Computed values

SnPt2Se6 (C2/m), sheet, 1 layer / PET-MAD-S 1.6 (machine-learned potential) (remark: doubtful: it includes the strain energy of another functional's geometry) / formation energy: -0.43 eV per atom
rock salt lithium bromide, chlorine-on-bromine substitution, 1/16 substitution / AM05 / calculated largest energy gap near the Fermi level: 4.965 eV / calculated electronic gap between occupied and empty levels: 4.965 eV; vs expt.: undoped LiBr (Fm-3m): band gap = 7.6 eV
InSc2YN4 (I-4m2, No. 119), (100) surface, film thickness 9.3 Å / LDA / calculated band-gap energy: 0.97 eV
Si2GeC (Pm, No. 6) / PET-MAD-S 1.6 (machine-learned potential) / formation energy: 0.27 eV per atom
rhombohedral bismuth(III) selenide (R-3m, No. 166), arsenic-on-selenium substitution (3-fold site), doped with 4.76% arsenic / PBE+D3(BJ) (remark: doubtful: the moment doesn't fit the electron count, so bands are partly filled on this k-mesh) / cell spin magnetic moment: 0.508 μB / maximum site-projected spin moment: 0.066 μB
CdSb-type zinc monoarsenide, (001) surface, film thickness 3.8 Å / r²SCAN / electron affinity χ: 3.61 eV
MoGeSi (I4mm, No. 107), (110) surface, film thickness 9.2 Å / optB88-vdW (remark: doubtful: it includes the strain energy of another functional's geometry) / specific surface energy: 1.95 J/m²
yttrium niobate (P21, No. 4) / GGA-PBE (remark: doubtful: it includes the strain energy of another functional's geometry) / formation energy: -3.09 eV per atom
Th4AsP3Te4 (I-42m, No. 121) / r2SCAN+SOC (remark: doubtful: the cell and its end members may not have kept one structure) / enthalpy of mixing ΔH_mix from the P4/nmm end members ThAsTe and ThPTe: 2.301 meV per atom
GaInSSe (R3m, No. 160), two-dimensional (2D) nanosheet, 1 layer thick / PET-OMAD-S+D3(BJ) (machine-learned potential) / formation energy: -0.43 eV per atom
RbSn4P3O12 (F-43c) / MACE-MPA-0 (machine-learned potential) / Voigt–Reuss–Hill shear modulus: 13.91 GPa / modulus of elasticity (Hill average): 34.09 GPa / maximum phonon frequency at Γ (simulation cell): 975.5 cm-1 / Voigt-Reuss-Hill Poisson ratio ν_VRH: 0.226 / longitudinal sound speed in the polycrystalline material: 3.285 km/s / isotropic aggregate V_S: 1.955 km/s
NiPtCoFe (P4/mmm, No. 123), neutral nickel-on-platinum antisite, supercell of 32 atoms / GGA-PBE / mean outward NN displacement Δr around the defect: -0.040 Å / maximum change in position of a host atom: 0.058 Å
Ga3InP4 (R3m, No. 160), neutral gallium-on-phosphorus antisite (site 3 of 4), 32 atoms per supercell, pure elements as reference / revPBE+D3(BJ) (remark: doubtful: it includes the strain energy of another functional's geometry) / formation energy E_f: 2.38 eV
Al5PAs4 (Imm2, No. 44), (100) surface, film thickness 4.0 Å / GGA-PBEsol / average nearest-neighbor distance: 2.366 Å / distance between the top and bottom atomic planes of the slab: 2.616 Å / minimum distance between any two atoms: 2.297 Å
inverse Heusler CoMn2Si, neutral vacant manganese site (next to 4 Mn and 4 Si), supercell of 32 atoms / GGA-PBE (remark: doubtful: the average over energy may be far from the value at the Fermi level itself, and can even change the other way) / DOS spin polarization near E_F: 74.71 %
AlNbHfC (P-3m1, No. 164) / PET-OMAD-S (machine-learned potential) / V/N: 15.3 Å³ per atom